- kotulskite (PdTe), external pressure of 3 GPa: DFT-r2SCAN min. optical phonon freq. at Γ (imag. as negative) 80.73 cm^-1, ab-plane electron-phonon resistivity at 300 K 29.34 μΩ cm, phonon-limited resistivity along the c axis at 300 K 18.84 μΩ cm, electron mean free path at 300 K 5.199 nm; vs expt.: PdTe (NiAs-type hexagonal, P63/mmc) at ambient pressure: resistivity = 61.7 μΩ cm (single crystal, 300 K, four-probe resistivity)
- anatase-type SnO$_{2}$: BLYP energy relative to the rutile phase 45.53 meV per atom
- Mg-Bi compound Mg$_{3}$Bi$_{2}$ (#12): DFT-PBEsol Voigt–Reuss–Hill shear modulus 15.60 GPa, modulus of elasticity (Hill average) 41.41 GPa, highest Γ-point phonon frequency of the simulation cell 266.7 cm^-1, ν$_{H}$ 0.327, polycrystalline longitudinal elastic wave velocity v$_{l}$ 3.204 km/s, isotropic aggregate V$_{S}$ 1.623 km/s; vs expt.: Mg3Bi2 (P-3m1): shear modulus = 13.4 GPa (resonant ultrasound spectroscopy), Young's modulus = 36 GPa (by resonant ultrasound spectroscopy), longitudinal speed of sound = 3.12 km/s (polycrystal, resonant ultrasound spectroscopy), transverse speed of sound = 1.522 km/s (polycrystal, resonant ultrasound spectroscopy)
- MgZnO2 (P-4m2), -0.8% biaxial strain in the (100) plane: DFT-PBEsol harmonic mean of the directional hole effective masses 0.817 m_0, Voigt–Reuss–Hill shear modulus 41.07 GPa, modulus of elasticity (Hill average) 112.0 GPa, strain energy 1.307 meV per atom, mean in-plane normal stress in the tension-positive convention -1.766 GPa
- B2 HfRu (Pm-3m): DFT-PBEsol elastic stiffness coefficient c$_{44}$ 84.72 GPa, ν$_{H}$ 0.292, polycrystalline longitudinal elastic wave velocity v$_{l}$ 5.017 km/s, isotropic aggregate V$_{S}$ 2.718 km/s, Debye temperature (elastic) 355.2 K
- fcc Cu, +0.8% (001) biaxial strain: DFT-PBEsol (ρλ)_ab 6.520 10⁻¹⁶ Ω m², out-of-plane (c-axis) ρλ product 6.579 10⁻¹⁶ Ω m², strain energy 0.380 meV per atom, mean in-plane normal stress in the tension-positive convention 0.794 GPa
- antifluorite Na$_{2}$Se (#225), -1.5% [001] uniaxial strain: DFT-PBEsol min. optical phonon freq. at Γ (imag. as negative) 159.8 cm^-1, orientation-averaged phonon thermal conductivity at 300 K 4.450 W/(m K), 300 K lattice thermal conductivity (LTC) transverse to the c axis 4.473 W/(m K), κ$_{ph}$ ∥ c at 300 K 4.406 W/(m K), mean phonon thermal conductivity κ$_{ph}$ at 300 K, excluding phonon-isotope scattering 4.500 W/(m K)
- face-centered cubic Ag, +1.5% (001) biaxial strain: PBEsol+SOC average DOS within approximately ±0.2 eV of the Fermi level 0.268 states/eV per atom, mean magnitude of the group velocity on the Fermi surface 14.08 10⁵ m/s